Simulation summary

compound & space group & case & functional & remark & result & expt. \\
\hline
trigonal Nb₂C & P3̄m1, no. 164 & under biaxial strain of +2.4% in the (101̄0) plane & MS-B86bl & - & density of states within about 0.2 eV of the Fermi energy 0.390 states/eV per atom; average band velocity magnitude at E_F 3.915 10⁵ m/s; E_strain 16.19 meV per atom; average in-plane stress (σ_xx + σ_yy)/2 (tensile > 0) 8.090 GPa & - \\
ZrGeO4 & Cmmm & -3% biaxial strain in the (001) plane & GAM & without LO-TO splitting & highest-frequency Γ mode without LO–TO splitting 795 cm^-1 & unstrained ZrGeO4 (I41/a): highest zone-centre phonon = 802 cm⁻¹ (powder, Raman spectroscopy) \\